r2SCAN predicts that Zr3As (P4/nmm) has a volume of 22.2 Å³ per atom. HSE06 predicts that orthorhombic indium monosulfide has a calculated least direct gap of 2.42 eV and a calculated band gap with spin-orbit coupling of 1.81 eV. In experiments on it, the smallest direct gap is 2.58 eV (orthorhombic, single crystal, 10 K, optical absorption) and the band gap is 1.9 eV (orthorhombic). PBEsol gives the Pa-Cu-Au compound Pa2CuAu3 (Fmmm) a formation energy of -0.40 eV per atom. r2SCAN gives ordered Ta0.75Nb0.25Re (I4/mmm) a bulk modulus of 292 GPa. r2SCAN gives NiTi7O16 (nickel titanium oxide) (P-1) a volume of 10.0 Å³ per atom. r2SCAN+rVV10 gives Ba2In2Se5 (barium indium selenide) (C2/c) a formation energy of -1.47 eV per atom. r2SCAN gives ZrTiWN4 (zirconium titanium tungsten nitride) (P2/m) a net magnetic moment of 0.00 μB per atom. r2SCAN predicts that GdHf16V(CN2)9N18 (P3m1) (remark: the magnetic order is undecided) has a largest atomic moment of 6.82 μB, a magnetisation of 0.10 T and a lead of parallel spins over the best other order of 0.0 meV per magnetic atom. r2SCAN+rVV10 gives the (501) facet of B5AsP4 (C2221) a surface energy of 2.19 J/m². r2SCAN+rVV10 gives Ca3Sn2As2Se2 (R-3m) a bulk modulus of 44 GPa. r2SCAN+rVV10 gives Ba3ZnRuIrO9 (P-3m1) a net magnetic moment of 0.00 μB per atom. r2SCAN+rVV10 predicts that Al7Te10 (R32) (no spin) has a density of 4.44 g/cm³ and a cohesive energy of 3.52 eV/atom. LDA gives ScCu4Ga (F-43m) a formation energy of -0.29 eV per atom. r2SCAN predicts that Ni3Nb7O20 (Cmmm) (remark: the magnetic order is undecided) has a net magnetic moment of 0.17 μB per atom. r2SCAN predicts that Ag3Sb (P63/mmc) has a formation energy of 0.05 eV per atom. Experimentally, Ag3Sb (phase not stated) has a formation enthalpy of -23 kJ/mol (298 K). r2SCAN gives MgPt2O4(OH)2 (P63/m) a formation energy of -1.15 eV per atom. r2SCAN+rVV10 gives KAg2VO4 (potassium silver vanadium oxide) (I-42d) a net magnetic moment of 0.00 μB per atom. HSE06 gives PbMg2O4 (P4122) a calculated least direct gap of 2.93 eV. r2SCAN gives Be13C5N2 (Pnnm) a volume of 6.8 Å³ per atom. r2SCAN predicts that ZnBe(CN2)2 (I-42d) has a bulk modulus of 107 GPa. r2SCAN gives RbCuTe (rubidium copper telluride) (P63/mmc) a formation energy of -0.69 eV per atom. r2SCAN gives LiV4C4 (lithium vanadium carbide) (I4/mmm) a volume of 9.9 Å³ per atom. r2SCAN+rVV10 predicts that the (10-10) facet of GeTe3 (P-3m1) has a surface energy of 0.35 J/m². r2SCAN+rVV10 predicts that the (110) facet of Cu3Au-type MgPt3 has a work function of 4.79 eV. r2SCAN gives BaThW4Si4C2 (P4/mmm) a volume of 16.8 Å³ per atom. HSE06 gives Cs2LuF5 (Cmcm) a calculated band gap of 7.65 eV. PBEsol gives the Mg-Rh-Pt compound Mg2RhPt2 (I4/mmm) a volume of 15.1 Å³ per atom. PBEsol predicts that Tc3Ge (technetium germanide) (P42/mnm) has a formation energy of -0.13 eV per atom. RPBE gives the (001) facet of Ta-Ag-Al compound TaAgAl (P2/m) (slab: large) an adsorption energy of O by RPBE of 1.85 eV. r2SCAN predicts that a neutral O vacancy in Ca4Ru6O19 (calcium ruthenium oxide) (I23) (O-rich) has a formation energy of 1.55 eV. r2SCAN+rVV10 gives CuNbW2Se6 (copper niobium tungsten selenide) (P63/mcm) a bulk modulus of 86 GPa. r2SCAN gives a H interstitial in ordered CoSn0.5Ge0.5 (P21/c) (remark: in a cell of 16 atoms) a volume that one added H atom takes up of 0.7 Å³.